{"formula": "Mn5Si3O12 garnet", "xc": "PBE+U", "spin moment of Mn [μB]": 4.40}
{"formula": "alpha-manganese(II) sulfide", "xc": "RPBE", "spin moment of Mn [μB]": 4.19, "measured": "ordered moment = 5 μB (α, for Mn, low temperature, neutron diffraction)"}
{"formula": "wolframite-type manganese molybdate", "xc": "r2SCAN+D4", "spin moment of Mn [μB]": 3.94}
{"formula": "hexagonal MnPtGa", "sg": "P6_3/mmc, no. 194", "xc": "vdW-DF-cx", "spin moment of Mn [μB]": 3.49}
{"formula": "rutile MnF2", "sg": "P42/mnm", "case": "on the r2SCAN+U structure", "xc": "PBEsol with its own U and V", "spin moment of Mn [μB]": 4.23, "measured": "ordered moment = 5 μB (rutile, for Mn)"}
{"formula": "tetragonal MnNi", "sg": "P4/mmm, no. 123", "xc": "optB86b-vdW", "spin moment of Mn [μB]": 2.98, "spin moment of Ni [μB]": 0.00, "measured": "MnNi (tetragonal, P4/mmm): ordered moment = 4 μB (for Mn, 0 K)"}
{"formula": "AlB2-type manganese diboride", "xc": "r2SCAN+D4", "spin moment of Mn [μB]": 2.85, "measured": "ordered moment = 2.6 μB (powder, for Mn, neutron diffraction)"}
{"formula": "Pb2MnO4", "sg": "P-421c", "xc": "r2SCAN+D3", "spin moment of Mn [μB]": 2.45}